Calculated properties

rhombohedral Sc6MoO12 (space group R-3) / r2SCAN, from the elastic constants / longitudinal sound speed of a polycrystal: 8.14 km/s / shear sound speed of a polycrystal: 4.30 km/s / Debye temperature from the elastic constants: 632 K
tetragonal LiNdCl4 (space group I41/a) / r2SCAN+rVV10, from the elastic constants / longitudinal sound speed of a polycrystal: 4.13 km/s / shear sound speed of a polycrystal: 1.86 km/s / Debye temperature from the elastic constants: 214 K
NaNb2O4(AsO4) (space group P21/c) / r2SCAN, from the elastic constants / longitudinal sound speed of a polycrystal: 5.38 km/s / shear sound speed of a polycrystal: 3.06 km/s / Debye temperature from the elastic constants: 422 K
monoclinic Na4CuO3 (space group Cc) / r2SCAN+U, from the elastic constants / longitudinal sound speed of a polycrystal: 5.11 km/s / shear sound speed of a polycrystal: 2.48 km/s / Debye temperature from the elastic constants: 337 K
orthorhombic silver sesquioxide (space group Fdd2) / r2SCAN, from the elastic constants / longitudinal sound speed of a polycrystal: 4.57 km/s / shear sound speed of a polycrystal: 2.35 km/s / Debye temperature from the elastic constants: 329 K
ceria (ceric oxide) / r2SCAN, from the elastic constants / longitudinal sound speed of a polycrystal: 6.45 km/s / shear sound speed of a polycrystal: 3.32 km/s / Debye temperature from the elastic constants: 458 K; vs experiment: longitudinal speed of sound = 6.357 km/s (cubic fluorite, ceramic, ultrasonic time of flight in Paris-Edinburgh press), transverse speed of sound = 3.39 km/s (cubic fluorite, ceramic, ultrasonic time of flight in Paris-Edinburgh press), Debye temperature = 455 K (polycrystal, calorimetric, T^3 term of the heat capacity below 10 K)
antifluorite dimagnesium silicide / r2SCAN, from the elastic constants / longitudinal sound speed of a polycrystal: 7.95 km/s / shear sound speed of a polycrystal: 5.06 km/s / Debye temperature from the elastic constants: 598 K; vs experiment: Debye temperature = 398 K